With r2SCAN+rVV10, we obtain for NaCoP2S6 (space group P312) a formation energy from the elements of -0.51 eV/atom.

With DFT (r2SCAN), we obtain for Sr2Pt4As3 (space group I-4m2) a planar-surface α<sub>s</sub> of 50 %, a −ε<sub>1</sub>/ε<sub>2</sub> at 633 nm of 0.00, an optical reflectance for 633 nm light of 48 % and a daylight transmittance at a film thickness of 10 nm of 35 %.

With hybrid DFT (HSE06), we obtain for ScCuAsCl (space group P-3m1, #164) a calculated E<sub>g</sub>^dir of 1.97 eV.

Calculations on CaPbSn (space group R3m, #160) with DFT (r2SCAN) yield a D<sub>calc</sub> of 6.19 g/cm3, an energy above the lowest-energy combination of other phases of 45 meV/atom, a crystal binding energy relative to isolated atoms of 3.20 eV/atom and an electronic density of states at the Fermi level N(E<sub>F</sub>) of 0.16 per eV per atom.

Calculations on Li<sub>5</sub>Nb<sub>5</sub>W<sub>3</sub>O<sub>24</sub> (space group R3, #146) with DFT (r2SCAN) yield a volume of 11.4 Å³ per atom.

With time-dependent r2SCAN, we obtain for Li<sub>2</sub>SiS<sub>3</sub> (space group Imm2, #44) an energy of the dominant peak in the electron energy-loss spectrum from time-dependent DFT of 18.7 eV.

With DFT (r2SCAN), we obtain for KHoTi2O6 (space group Pbcm) (remark: 4f moments left out) a magnetization M of 0.00 Bohr magnetons per atom.

With r2SCAN+rVV10, we obtain for Cs<sub>2</sub>BaF<sub>4</sub> (space group I4/mmm, #139) a volume of 26.6 Å³ per atom.

Calculations on Li<sub>4</sub>UO<sub>5</sub> (space group I4/m, #87) (temperature: 300) with Boltzmann equation in r2SCAN yield a mean relative phonon linewidth at room temperature (r2SCAN) of 11.7 %.

With r2SCAN, from the elastic constants, we obtain for ZnBeB<sub>2</sub>O<sub>5</sub> (space group P2<sub>1</sub>/c, #14) a longitudinal elastic wave velocity of the polycrystalline aggregate of 7.04 km s⁻¹, a shear-wave speed in the polycrystal of 4.18 km s⁻¹ and an elastic Debye temperature of 638 K.

With hybrid DFT (HSE06), we obtain for Ga<sub>4</sub>As<sub>3</sub>SCl (space group Pmn2<sub>1</sub>, #31) a calculated E<sub>g</sub> of 1.51 eV.

With DFT (r2SCAN), we obtain for Y<sub>3</sub>B<sub>4</sub>F<sub>2</sub> (space group Immm, #71) a volume of 13.1 Å³ per atom.

Calculations on ZrTiSe<sub>2</sub>S<sub>4</sub> (space group Pm, #6) with r2SCAN+rVV10 yield a magnetization M of 0.00 Bohr magnetons per atom.

With DFT (r2SCAN), we obtain for Ba<sub>4</sub>In<sub>2</sub>N (space group Cmmm, #65) a calculated E<sub>g</sub> of 0.00 eV.

With r2SCAN+rVV10, we obtain for CsMn<sub>4</sub>As<sub>3</sub> (space group P4/mmm, #123) a formation energy from the elements of -0.58 eV/atom.

Calculations on AuZnGe (space group F-43m, #216) with DFT (LDA) yield a calculated E<sub>g</sub> of 0.00 eV.

Calculations on delafossite copper tantalum nitride (space group R-3m, #166) with DFT (r2SCAN) yield an electronic contribution to the dielectric constant of 13.36, a lowest optical phonon frequency ω<sub>opt</sub>(Γ) of 67 cm^-1, a highest zone-centre vibrational frequency including the LO shift of 795 cm^-1 and a mean polar phonon frequency of 90 cm^-1.

Calculations on Na<sub>2</sub>Ba<sub>2</sub>TeF<sub>4</sub> (space group Cmmm, #65) with DFT (r2SCAN) yield a magnetization M of 0.00 Bohr magnetons per atom.

With hybrid DFT (HSE06), we obtain for palladium(II) oxide chloride (Pd<sub>2</sub>OCl<sub>2</sub>) (space group I4<sub>1</sub>/amd, #141) a calculated E<sub>g</sub>^dir of 2.69 eV.

With DFT (r2SCAN), we obtain for scandium oxide fluoride (ScOF) (space group Pmn2<sub>1</sub>, #31) a volume of 12.6 Å³ per atom. Experiment gives ScOF (P21/c) a volume of 11.46 Å³/atom (diffraction).

With DFT (r2SCAN), we obtain for TaIr (space group I4<sub>1</sub>/amd, #141) a magnetization M of 0.00 Bohr magnetons per atom.

Calculations on Hf<sub>2</sub>TiSb (space group I-42m, #121) with DFT (r2SCAN) yield a magnetization M of 0.00 Bohr magnetons per atom.

Calculations on Mg<sub>2</sub>Rh<sub>4</sub>TlPb (space group P4/mmm, #123) with DFT (r2SCAN) yield a D<sub>calc</sub> of 11.16 g/cm3, an energy above the lowest-energy combination of other phases of -4 meV/atom, a crystal binding energy relative to isolated atoms of 4.11 eV/atom and an electronic density of states at the Fermi level N(E<sub>F</sub>) of 0.18 per eV per atom.

Calculations on CoTaO4 (space group P2/c, #13) (temperature: 300) with Boltzmann equation in PET-OMat (on a structure that the potential relaxed and DFT didn't) yield an orientationally averaged κ<sub>ph</sub> at room temperature from the BTE with MLIP force constants of 9.70 W/m·K, a maximum directional lattice thermal conductivity κ<sub>lat</sub> at room temperature (BTE with MLIP force constants) of 12.10 W/m·K, a κ<sub>L</sub> along the lowest-κ direction at room temperature (MLIP, BTE) of 7.20 W/m·K, a κ<sub>L</sub>,max/κ<sub>L</sub>,min at room temperature (MLIP, BTE) of 1.69, an average isotopically pure lattice thermal conductivity at room temperature (BTE, machine-learning potential) of 9.80 W/m·K and an avg. phonon linewidth/frequency (300 K, BTE, ML potential) of 1.5 %.